DFT results

| Formula | Symmetry | Case | experiment | Method | Mean atomic volume [Å^3/atom] |
|---|---|---|---|---|---|
| Hf2Zr3Ga | P4/mmm | - | - | PET-OMat-S (machine-learned potential) | 21.7 |
| MgCd3O4 | I4/mmm | - | - | r²SCAN | 12.4 |
| lead titanate | Imma | - | PbTiO3 (P4mm): volume 12.63 Å³/atom (diffraction) | PBEsol | 13.0 |
| MnAg2AuS4 | I-42m | +1% biaxial strain in the (001) plane | - | r²SCAN+rVV10 | 21.2 |
| Cd4SSe3 | Pm | +0.8% biaxial strain in the (001) plane | - | PBEsol | 27.4 |
| NbCuB | P-62m | - | - | r²SCAN | 11.4 |
| copper(III) fluoride | C2/m | -2.4% biaxial strain in the (001) plane | - | HSE06+D3(BJ) | 11.8 |
| VRu2Zn | P4/mmm | at 4 GPa | - | HSE06 | 13.0 |
| HfZrZn2 | P4mm | - | - | LAK | 19.3 |
| Mo2RhPt | Pmmm | - | - | r²SCAN | 14.9 |
| Sn6AsP5 | Cm | - | - | r²SCAN+rVV10 | 25.9 |
| chalcopyrite zinc tin nitride | - | - | - | MS-B86bl | 13.8 |
| Ga4P3Sb | P3m1 | - | - | rMS-RPBEl | 22.8 |
| alpha′-Ag3In | - | - | volume 17.79 Å³/atom (diffraction) | r²SCAN-L | 18.8 |
| TaCo2As2 | P-3m1 | - | - | PET-OMat-S (machine-learned potential) | 15.2 |
| BaHfSb2 | C2/m | - | - | SevenNet-l3i5 (machine-learned potential) | 32.4 |
| TaIr2In | I4/mmm | - | - | PBEsol | 16.0 |
| Sc2PSe | C2/m | - | - | SG4 | 18.7 |
| TiNbC | R3m | - | - | optB88-vdW | 13.7 |
| LaTaN2Te | P4mm | - | - | PET-OMat-S (machine-learned potential) | 20.9 |
| Hf2Ga | I4/mmm | - | Hf2Ga (I4/mcm): volume 19.74 Å³/atom (diffraction) | r²SCAN | 19.7 |
| Sc2HfS4 | Cmmm | - | - | HSE06 | 19.5 |
| HfZr3P2 | I4mm | - | - | HSE06 | 18.1 |
| Nb5Ir | Cmmm | - | - | PBEsol | 16.8 |